First-principles data

## Nb-Ga compound NbGa (#63)
HSEsol results
computed band gap: 0.0 eV

## Ti-Ag-Cu-Sn compound TiAgCuSn (#216), keeping the TiRhCuSn lattice
PBEsol+DMFT results
computed band gap: 0.0 eV

## Y-Co-Ga compound Y3Co2Ga (#123)
HSE03 results
computed band gap: 0.0 eV

## tin silicide SnSi7 (#156)
SCAN results
computed band gap: 0.0 eV

## silver nickel aluminum oxide AgNi2AlO4 (#121), (110) biaxial strain, ε = -1.2%
r2SCAN results
computed band gap: 0.8 eV

## Au-Cu compound AuCu (#221)
r2SCAN+rVV10 results
computed band gap: 0.0 eV

## SrZrF6 (P312)
HSE06 results
computed band gap: 9.5 eV

## palladium tin selenide Pd5SnSe2 (#139)
GAM results
computed band gap: 0.0 eV

## S3 Te1 W2 (#156), uniaxially strained by +1% along [11-20]
TASK results
computed band gap: 0.4 eV

## zinc tin phosphide ZnSnP2 (#115)
PBEsol+D3 results
computed band gap: 0.5 eV
experiment: ZnSnP2 (I-42d): band gap 1.68 eV

## Al2 As2 In1 N1 (#156), +3% (0001) biaxial strain, out-of-plane dimension fixed
PBEsol results
computed band gap: 0.0 eV

## kesterite Ag2ZnSnTe4, (001) biaxial strain, ε = +1.5%
HSEsol results
computed band gap: 0.8 eV